HSE06@PBE gives ordered MoSe<sub>1.5</sub>Te<sub>0.5</sub> (Cm) a calculated E<sub>gap</sub> of 1.1 eV. In experiments on MoSe1.5Te0.5 (alloy, P63/mmc), the optical gap is 1.42 eV (1 layer, photoluminescence peak).

DFT-LDA predicts that the (001) surface of rock-salt ZrN (Fm-3m) (13.7 Å film) has a calculated E<sub>gap</sub> of 0.0 eV. In experiments on bulk ZrN (Fm-3m), the band gap is 0 eV (a metal, no gap).

revPBE gives the (11-20) facet of ordered AlP<sub>0.5</sub>As<sub>0.5</sub> (R3m) (17.8 Å film) a calculated E<sub>gap</sub> of 1.0 eV.

r²SCAN+rVV10 gives the (0001) facet of Mg<sub>3</sub>Au (P6<sub>3</sub>/mmc) (17.0 Å film) a calculated E<sub>gap</sub> of 0.0 eV.

r2SCAN meta-GGA predicts that α-cristobalite SiO2 (P41212) has a calculated E<sub>gap</sub> of 6.2 eV. When SiO2 (amorphous, fused silica) is measured, the band gap is 9.0 eV (298 K).

DFT-LDA predicts that Ir3RuSe8 (R-3) has a calculated E<sub>gap</sub> of 0.0 eV.

DFT (PBE) gives the (001) facet of NbW<sub>2</sub>Si<sub>6</sub> (C2/m) (9.0 Å film) a calculated E<sub>gap</sub> of 0.0 eV.

HSE06@PBE gives the (11-20) facet of alpha-germanium monotelluride (12.5 Å film) a calculated E<sub>gap</sub> of 1.0 eV. Experiment gives bulk GeTe (R3m) an optical gap of 0.8 eV (crystalline, approximate absorption edge, probably Burstein-shifted above the true gap).